Computed values

orthorhombic AgCa₄Pd₃ (Pmm2); r²SCAN; unscreened free-carrier plasma energy ħω_p 3.93 eV; minimum unscreened ħω_p over polarizations 3.52 eV; lowest plasmon energy 6.77 eV; Q_LSP (−ε′/ε″) at 633 nm 0.56; solar-weighted absorptance of an optically thick sample 41 %; daylight transmission at 10 nm thickness 39 %
tetragonal CRh₂RuY (P4/mmm); r²SCAN; unscreened free-carrier plasma energy ħω_p 3.91 eV; minimum unscreened ħω_p over polarizations 3.64 eV; lowest plasmon energy 11.92 eV; solar-weighted absorptance of an optically thick sample 48 %; daylight transmission at 10 nm thickness 21 %; width of the photon-energy range with hyperbolic dispersion 0.00 eV
rhombohedral S₈ScTi₄ (R3̄m); r²SCAN; unscreened free-carrier plasma energy ħω_p 3.12 eV; minimum unscreened ħω_p over polarizations 1.82 eV; solar-weighted absorptance of an optically thick sample 64 %; daylight transmission at 10 nm thickness 45 %; mean interband ε″ (800–2500 nm) 4.6
orthorhombic AlCa₃Ga (Cmcm); r²SCAN; unscreened free-carrier plasma energy ħω_p 4.52 eV; lowest plasmon energy 11.10 eV; Q_LSP (−ε′/ε″) at 633 nm 0.78; solar-weighted absorptance of an optically thick sample 35 %; daylight transmission at 10 nm thickness 41 %; width of the photon-energy range with hyperbolic dispersion 0.00 eV
cubic Rh₇Sb₆Tb₄ (Im3̄m); r²SCAN; unscreened free-carrier plasma energy ħω_p 2.48 eV; lowest plasmon energy 15.81 eV; Q_LSP (−ε′/ε″) at 633 nm 0.04; solar-weighted absorptance of an optically thick sample 48 %; daylight transmission at 10 nm thickness 28 %; mean interband ε″ (800–2500 nm) 31
tetragonal Al₂GaSc₅ (I4/mcm); r²SCAN; unscreened free-carrier plasma energy ħω_p 2.01 eV; minimum unscreened ħω_p over polarizations 1.60 eV; lowest plasmon energy 13.96 eV; Q_LSP (−ε′/ε″) at 633 nm 0.28; solar-weighted absorptance of an optically thick sample 44 %; daylight transmission at 10 nm thickness 37 %
tetragonal Si₃V₅ (I4/mcm); r²SCAN; unscreened free-carrier plasma energy ħω_p 2.14 eV; minimum unscreened ħω_p over polarizations 2.07 eV; lowest plasmon energy 21.56 eV; solar-weighted absorptance of an optically thick sample 41 %; daylight transmission at 10 nm thickness 20 %; width of the photon-energy range with hyperbolic dispersion 0.00 eV [measured: plasma energy = 2.9 eV (Drude fit to optical constants)]
Y4AlGe3 (Pmm2); r²SCAN; unscreened free-carrier plasma energy ħω_p 3.34 eV; minimum unscreened ħω_p over polarizations 1.75 eV; lowest plasmon energy 14.61 eV; solar-weighted absorptance of an optically thick sample 53 %; daylight transmission at 10 nm thickness 31 %; width of the photon-energy range with hyperbolic dispersion 0.00 eV